First-principles data

Formula  Symmetry  Case  experiment  Method  Result
RbTaO3  Pm-3m  -  -  DFT (r2SCAN)  density 7.96 g/cm³; energy above competing phases 24 meV/atom; cohesive energy 6.25 eV/atom
Ti8C3N2  R-3m, #166  (01-15) facet  -  DFT (r2SCAN)  surface energy 2.48 J/m2
Ba3Zn2Ga  C2/c, #15  -  -  DFT (r2SCAN)  formation energy -0.29 eV/atom
Co3Ru4  R-3m, #166  (0001) facet  -  DFT (r2SCAN)  surface energy 2.47 J/m2
Tl16Hg7MoTe16  Cm, #8  -  -  r²SCAN+rVV10  formation energy -0.19 eV/atom
La2CuSb4  P-4m2, #115  -  -  DFT (r2SCAN)  mean energy of a set of vacancies 1.41 eV
AuAsO4  C2/c, #15  substitutional germanium on the arsenic site  -  r²SCAN, against HSE06's band edges  defect's deepest level, from the nearer band edge 1.45 eV; dopant acceptor level above the valence-band top 1.45 eV
BaPbSi2O6  Cmcm, #63  -  volume 15.51 Å³/atom (296 K, diffraction)  DFT (r2SCAN)  volume 15.7 Å³/atom
SrGe(PO4)2  C2/m, #12  -  -  DFT (r2SCAN)  net magnetic moment 0.00 μB/atom
V3O7(OH)  P21/m, #11  -  -  r²SCAN+rVV10  net magnetic moment 0.00 μB/atom
Zn32O15Se16S  I-4  (110) surface  -  DFT (r2SCAN)  surface energy 0.56 J/m2
InSbS3  Cmc21, #36  (010) facet  -  the study of adsorption in HSE06+D4 (starting from r²SCAN+rVV10's structures)  adsorption energy of H by HSE06+D4 1.04 eV